DFT results

(110)-oriented CdTe surface, d$_{slab}$ = 11.7 Å / RPBE+D3 / ionisation energy: 5.2 eV [observed: ionisation energy 5.8 eV ((110) face)]
CdCl$_2$ (space group No. 166), freestanding sheet, thickness of 3 layers / r2SCAN+D4 / ionisation energy: 8.3 eV